Calculated properties

When BCa$_2$Cr$_2$O$_7$ (space group P$\bar{4}$2$_1$m, no. 113) is calculated with PBE+U, the lattice constant a is 7.498 Å and the cell length c is 5.318 Å. We ran MACE-MPA-0 (machine-learned potential) on CuGaSe$_4$Zn$_2$ (space group R3m, no. 160) (+1% biaxial strain in the (0001) plane) and found that its atomic volume is 24 Å³ per atom. When CaMg$_2$Sb$_2$ (space group P$\bar{3}$m1, no. 164) (+0.75% biaxial strain in the (0001) plane) is calculated with GGA-PBEsol, the elastic strain energy is 0.904 meV atom⁻¹ and the mean biaxial stress (tension positive) is 0.706 GPa. When Pt (Fm-3m) is measured, the shear modulus is 64 GPa (fcc), the Young's modulus is 170 GPa (fcc), the C11 is 348.7 GPa (single crystal, 300 K, inelastic X-ray scattering) and the C12 is 245.8 GPa (single crystal, 300 K, inelastic X-ray scattering). When Pt is calculated with DFT-LDA, the DOS within ~0.2 eV of E$_F$ is 1.733 states/eV per atom, the average v$_F$ is 4.460 10⁵ m/s, the G$_{Hill}$ is 65.28 GPa, the polycrystalline Young's modulus (Hill) is 183.1 GPa, the C$_{11}$ is 364.8 GPa and the C$_{12}$ is 284.8 GPa. When In$_2$PSbSr (space group P6$_3$mc, no. 186) (+1.5% uniaxial strain along [0001]) is calculated with rev-vdW-DF2, the atomic volume is 31 Å³ per atom. We ran GGA-PBEsol on CdO$_8$W$_2$Zn (space group P2, no. 3) (-1.2% uniaxial strain along [100]) and found that its elastic strain energy is 0.757 meV atom⁻¹ and its uniaxial stress (tension positive) is -1.533 GPa. We ran r2SCAN meta-GGA on Co$_2$NiRuSi$_8$ (space group C2/m, no. 12) (+1% biaxial strain in the (100) plane) and found that its lattice constant a is 12.65 Å, its b lattice parameter is 3.825 Å, its cell length c is 6.705 Å, its crystallographic density D$_x$ is 5.223 g/cm³, its mean distance to the closest neighbouring atom is 2.312 Å and its shortest Co–X distance (X in the first shell) is 2.278 Å. When K$_2$NbO$_6$Ta (space group P4mm, no. 99) (+1.6% biaxial strain in the (001) plane) is calculated with HSE06@PBE, the calculated minimum direct band gap is 4.021 eV. We ran MACE-MPA-0 (machine-learned potential) on GeSi$_2$Sn (space group Cm, no. 8) (-0.5% uniaxial strain along [100]) and found that its elastic strain energy is 0.117 meV atom⁻¹ and its uniaxial stress (tension positive) is -0.309 GPa. When Ru is calculated with r2SCAN meta-GGA (remark: doubtful), the average v$_F$ is 6.875 10⁵ m/s. We ran r2SCAN meta-GGA on AlGaO$_3$ (space group R3c, no. 161) (+3.6% biaxial strain in the (0001) plane, other dimensions held) and found that its static relative permittivity is 15. When AlNaTe$_2$ (space group I4/mcm, no. 140) (+4.5% uniaxial strain along [100]) is calculated with PET-OMAD-S (machine-learned potential), the elastic strain energy is 1.163 meV atom⁻¹ and the uniaxial stress (tension positive) is 0.320 GPa. We ran PBE+D3(BJ) on AuCl$_4$Ga (space group C2/m, no. 12) (at 0.5 GPa) and found that its m$_e$* is 0.41 m_e. We ran GGA-PBEsol on B1 CHf (-2% uniaxial strain along [001]) and found that its DOS within ~0.2 eV of E$_F$ is 0.140 states/eV per atom, its elastic strain energy is 8.602 meV atom⁻¹ and its uniaxial stress (tension positive) is -11.46 GPa. When an ultrathin sheet of MoO$_6$W is calculated with r2SCAN+rVV10 (remark: doubtful), the IP is 9.1 eV. When Mg$_3$S$_4$Zn (space group Pm$\bar{3}$m, no. 221) (on the lattice of Mg3ZnSe4) is calculated with GGA-PBE, the mean distance to the closest neighbouring atom is 2.737 Å and the ⟨d$_{NN}$⟩ (S site, 6-fold coordination) is 2.737 Å.